Formula & Space group & Case & expt. & Theory & Remark & Result \\
\hline
ordered SnSe$_{1.2}$Te$_{0.8}$ & P3m1, No. 156 & - & - & rev-vdW-DF2 & - & volume per atom 28.3 Å^3/atom \\
GeSi4C5 & R3m & - & - & PBEsol & doubtful: it includes the strain energy of another functional's geometry & heat of formation -0.12 eV/atom \\
ordered Hf$_{0.4}$Zr$_{0.6}$N & R-3m, No. 166 & - & - & r2SCAN & doubtful: it includes the strain energy of another functional's geometry & heat of formation -1.99 eV/atom \\
ordered Si$_{0.5}$Ge$_{0.5}$ & R3m, No. 160 & ε$_{biax}$ = -3% in the (11-20) plane, all other strains zero & Si0.5Ge0.5 (alloy, amorphous): optical gap = 1.45 eV (film, hydrogenated a-Si,Ge:H, about 50 at.% Ge, glow discharge, Tauc plot) & HSE06 & doubtful: the k-points may have missed a band edge, or a crossing of bands & theoretical E$_{gap}$ 0.64 eV \\
HAlO$_{2}$ & Pnnm, No. 58 & - & HAlO2 (boehmite, Cmcm): formation enthalpy = -995.5 kJ/mol (298.15 K) & PBEsol+D3(BJ) & - & heat of formation -2.40 eV/atom \\
HfH$_{2}$ & I4/mmm, No. 139 & lattice fixed to that of TiH$_{2}$ & - & r2SCAN & - & lowest q = 0 optical phonon frequency ν$_{opt}$ (minus sign if imaginary) 1378 cm^-1 \\
NaMgVO4 & Cmcm & - & - & PBE+U & - & heat of formation -2.59 eV/atom \\
cubic SrRuO3 & Pm-3m & - & SrRuO3 (Pnma): ordered moment = 1.4 μB (for Ru, neutron powder diffraction) & PBE & - & D(E) averaged from about 0.2 eV below to about 0.2 eV above E$_{F}$ 0.552 states/eV per atom; spin polarization P close to the Fermi level 4.30 %; largest single-site spin moment (m$_{max}$) 1.022 μB \\